Calculated properties

With r2SCANh, we obtain for bismuth cobalt manganese oxide (Bi₂CoMnO₆) (R3, rhombohedral) a mean atomic volume of 12 Å³/atom.
With DFT-r2SCAN, we obtain for Mn₂Cu₃Ga intermetallic (R3̄m, rhombohedral) a mean atomic volume of 13 Å³/atom.
Calculations on Sc2Re (R-3m) with DFT-r2SCAN yield a mean atomic volume of 21 Å³/atom.
With DFT-r2SCAN, we obtain for calcium gallium antimonide (CaGaSb₂) (Pmc2₁, orthorhombic) a mean atomic volume of 29 Å³/atom.
With DFT-r2SCAN, we obtain for YVCo₃ intermetallic (Pmmn, orthorhombic) a mean atomic volume of 15 Å³/atom.
Calculations on Cu₂CoSn intermetallic (Fm3̄m, cubic) with DFT-r2SCAN yield a mean atomic volume of 14 Å³/atom.
Calculations on gallium tin arsenide (GaSn₃As₅) (C222, orthorhombic) with r2SCAN+rVV10 yield a mean atomic volume of 26 Å³/atom.
Calculations on bismuth gallium oxide (BiGaO₃) (Pmc2₁, orthorhombic) with DFT-r2SCAN yield a mean atomic volume of 13 Å³/atom.
Calculations on aluminum tungsten oxide (Al₂WO₅) (P2₁/c, monoclinic) with DFT-r2SCAN yield a mean atomic volume of 9 Å³/atom.
With DFT-r2SCAN, we obtain for Sc₃O₄Br (P2₁/m, monoclinic) a mean atomic volume of 15 Å³/atom.
With r2SCAN+rVV10, we obtain for copper magnesium chromium telluride (CuMgCrTe₃) (P6₃mc, hexagonal) a mean atomic volume of 24 Å³/atom.
With r2SCAN+U, we obtain for iron scandium tantalum oxide (FeScTaO₅) (P2₁/c, monoclinic) a mean atomic volume of 13 Å³/atom.
With DFT-r2SCAN, we obtain for SrAg₂Al intermetallic (Pnma, orthorhombic) a mean atomic volume of 23 Å³/atom.
Calculations on VFe4Si2 (P42/mnm) with DFT-r2SCAN yield a mean atomic volume of 12 Å³/atom.
Calculations on Sc₂MoGa intermetallic (Fm3̄m, cubic) with DFT-r2SCAN yield a mean atomic volume of 18 Å³/atom.
Calculations on yttrium tantalum fluoride (YTaF₈) (P1̄, triclinic) with r2SCAN+rVV10 yield a mean atomic volume of 13 Å³/atom.
With DFT-r2SCAN, we obtain for BaMgMoO5 (C2/m) a mean atomic volume of 16 Å³/atom.
With r2SCAN+rVV10, we obtain for zinc zirconium titanium telluride (Zn₂ZrTiTe₆) (C2/m, monoclinic) a mean atomic volume of 30 Å³/atom.
Calculations on Y₄Zr₄O₅N₄I₆ (Immm, orthorhombic) with r2SCAN+rVV10 yield a mean atomic volume of 23 Å³/atom.
Calculations on indium rhenium oxide (In₆ReO₁₂) (R3̄, rhombohedral) with DFT-HSE06 yield a mean atomic volume of 12 Å³/atom.
With DFT-r2SCAN, we obtain for silver hafnium iridium oxide (Ag₂HfIrO₅) (Pmn2₁, orthorhombic) a mean atomic volume of 13 Å³/atom.
With DFT-r2SCAN, we obtain for barium yttrium tungsten telluride (BaY₂WTe₆) (P1̄, triclinic) a mean atomic volume of 35 Å³/atom.
With DFT-r2SCAN, we obtain for lanthanum yttrium germanide (La₅YGe₄) (P312, trigonal) a mean atomic volume of 30 Å³/atom.
Experimentally, SbAs (R-3m) has a volume of 25.35 Å³/atom (diffraction). With DFT-r2SCAN, we obtain for antimony arsenide (Pnma, orthorhombic) a mean atomic volume of 29 Å³/atom.
With r2SCAN+rVV10, we obtain for CoNi2P (I-4) a mean atomic volume of 11 Å³/atom.
Calculations on HgBeO2 (Cccm) with r2SCAN+rVV10 yield a mean atomic volume of 16 Å³/atom.
Calculations on scandium manganese phosphide (ScMn₃P₃) (Cm, monoclinic) with r2SCAN+rVV10 yield a mean atomic volume of 15 Å³/atom.
Calculations on strontium technetium oxide (SrTcO₃) (Pnma, orthorhombic) with DFT-r2SCAN yield a mean atomic volume of 12 Å³/atom.
With DFT-r2SCAN, we obtain for MnAu6Zn (P4/mbm) a mean atomic volume of 17 Å³/atom.
With r2SCAN+rVV10, we obtain for Ir2VO7 (P21/c) a mean atomic volume of 11 Å³/atom.
Calculations on NiSnSb2S6 (P-3m1) with r2SCAN+rVV10 yield a mean atomic volume of 22 Å³/atom.
Calculations on GeV₂S₅ (R3̄m, rhombohedral) with r2SCAN+rVV10 yield a mean atomic volume of 19 Å³/atom.